With DFT (PBE), we obtain for the thallium sodium iodide TlNaI₂ (space group #123) a V/N of 37.0 Å3/atom. With r2SCAN meta-GGA, we obtain for fluorite-type lutetium dihydride an E_form of -0.77 eV/atom. Experiment gives LuH2 (Fm-3m) a formation enthalpy of -208 kJ/mol, or -0.719 eV/atom. With DFT (PBE), we obtain for C40 vanadium disilicide (space group #180) an elastic stiffness coefficient c33 of 438.0 GPa, an elastic stiffness coefficient c44 of 134.4 GPa, a Poisson's ratio (Hill) of 0.169, a polycrystalline longitudinal sound velocity of 8.960 km s⁻¹, a polycrystalline transverse sound velocity of 5.654 km s⁻¹ and a Debye temperature from elastic constants of 792.5 K. In experiments on VSi2 (P6222), the C33 is 422.3 GPa (experimental value quoted from Chu et al. 1996), the C44 is 135.7 GPa (experimental value quoted from Chu et al. 1996), the Poisson's ratio is 0.167, the longitudinal speed of sound is 8.757 km/s (ultrasonic), the transverse speed of sound is 5.54 km/s (by ultrasonic measurement) and the Debye temperature is 665 K (calorimetric, low-temperature specific heat). Calculations on GdPr₂Ga₁₂ intermetallic (space group #71) with PBE+U yield a V/N of 20.6 Å3/atom.